{"formula": "ordered CuBr₀.₂Cl₀.₈", "sg": "I4̄", "xc": "PBE", "atomic volume [Å³ per atom]": 20.6}
{"formula": "AsSeS", "sg": "Fdd2", "xc": "r2SCAN", "atomic volume [Å³ per atom]": 34.6}
{"formula": "ReWF₈", "sg": "P4/mmm", "xc": "HSE06", "atomic volume [Å³ per atom]": 13.4}
{"formula": "Ni3Pt", "sg": "P63/mmc", "xc": "r2SCAN", "atomic volume [Å³ per atom]": 11.9}
{"formula": "Sn₂NbLa₃Sb₃", "sg": "P6₃/mcm", "xc": "r2SCAN", "atomic volume [Å³ per atom]": 27.9}
{"formula": "SrLi₂O₂", "sg": "P3̄m1", "xc": "r2SCAN", "atomic volume [Å³ per atom]": 12.0}
{"formula": "Al₂FeO₄", "sg": "I4₁/amd", "xc": "r2SCAN+U", "atomic volume [Å³ per atom]": 9.7, "observed": "Al2FeO4 (Fd-3m): volume 9.69 Å³/atom (diffraction)"}
{"formula": "V₅O₆", "sg": "P1̄", "xc": "r2SCAN+U", "atomic volume [Å³ per atom]": 10.3}
{"formula": "Ga₂InLa₂", "sg": "Cmmm", "xc": "r2SCAN", "atomic volume [Å³ per atom]": 26.5}
{"formula": "K₂O", "sg": "Fd3̄m", "xc": "HSE06", "atomic volume [Å³ per atom]": 31.4, "observed": "K2O (Fm-3m): volume 22.22 Å³/atom (diffraction)"}
{"formula": "CuTlSb₂Te₄", "sg": "Cmc2₁", "xc": "r2SCAN+rVV10", "atomic volume [Å³ per atom]": 31.2}
{"formula": "PbCo(SeO3)2", "sg": "P21", "xc": "r2SCAN+U", "atomic volume [Å³ per atom]": 14.0, "observed": "PbCo(SeO3)2 (Pnma): volume 13.92 Å³/atom (293 K, diffraction)"}
{"formula": "berdesinskiite (V₂TiO₅)", "xc": "r2SCAN", "atomic volume [Å³ per atom]": 10.4}
{"formula": "Bi₃YLi₆", "sg": "P3̄m1", "xc": "r2SCAN", "atomic volume [Å³ per atom]": 21.6}
{"formula": "LaNa₃Sb₂", "sg": "Amm2", "xc": "r2SCAN+rVV10", "atomic volume [Å³ per atom]": 29.4}
{"formula": "CrTi2O6", "sg": "P42/mnm", "xc": "r2SCAN+U", "atomic volume [Å³ per atom]": 10.1}